Calculated properties

Calculations on orthorhombic InS (Pnnm) (under uniaxial strain of +1.5% in the [100] direction) with DFT-HSE06 yield a calculated Eg^dir of 2.691 eV, a direction-averaged hole mass mh (harmonic mean) of 0.728 m0, an E(ε) − E(0) of 0.058 meV atom⁻¹ and a stress along the uniaxial loading direction (positive for tension) of 0.164 GPa. Experiment gives unstrained InS (orthorhombic, Pnnm) a smallest direct gap of 2.58 eV (single crystal, 10 K, optical absorption). Calculations on orthorhombic GeSe₂ (Fdd2) ((100)-plane biaxial strain: +1.2%) with DFT-r2SCAN yield a maximum distance from Se to its first-shell neighbors of 2.384 Å and an out-of-plane strain normal to (100) of -0.700 %. With DFT-PBEsol, we obtain for rhombohedral ordered Sn₀.₈Ge₀.₂Te (R3̄m) a polycrystalline shear modulus in the Voigt-Reuss-Hill approximation of 31.93 GPa, a Hill-averaged Young's modulus of 78.59 GPa, an elastic constant C11 of 88.87 GPa, an elastic constant C12 of 18.65 GPa, an elastic constant C13 of 37.36 GPa and an elastic constant C33 of 72.93 GPa. With DFT-r2SCAN, we obtain for monoclinic C₅Cl₃MnO₅Sn (P2₁/c) ((001)-plane biaxial strain: +2%, cell clamped out of plane) a calculated bandgap energy of 3.88 eV. Calculations on zircon-type LuVO4 (I41/amd) (-0.5% uniaxial strain along [110]) with SevenNet-0 (machine-learned potential) yield a volume per atom of 13.1 Å³ per atom. Measurements on unstrained LuVO4 (I41/amd) find a volume of 12.80 Å³/atom (298 K, diffraction). With r2SCAN+D3(BJ), we obtain for orthorhombic BeZnSeTe (Pmm2) ((010)-plane biaxial strain: -2%) a calculated bandgap energy of 1.68 eV. With DFT-PBEsol, we obtain for Ba2In6Cd (P-3m1) a density of states N(E) averaged over approximately EF ± 0.2 eV of 0.521 states/eV per atom. Calculations on tetragonal Y₂Co₃RuGe₄ (P4̄m2) with DFT-PBEsol yield a volume per atom of 15.8 Å³ per atom. With optPBE-vdW, we obtain for hexagonal Mo₂CrN (P6₃/mmc) a magnetization M of 0.59 Bohr magnetons per atom. Calculations on Pd6NiBi (P4/mmm) with DFT-r2SCAN (remark: doubtful) yield a volume per atom of 15.7 Å³ per atom. With DFT-PBEsol, we obtain for Sc4AsTe4 (I4/m) a density of states N(E) averaged over approximately EF ± 0.2 eV of 0.350 states/eV per atom. Calculations on tetragonal CeAu₂Sn₂ (I4/mmm) with DFT-PBEsol (remark: doubtful) yield a magnetization M of 0.19 Bohr magnetons per atom.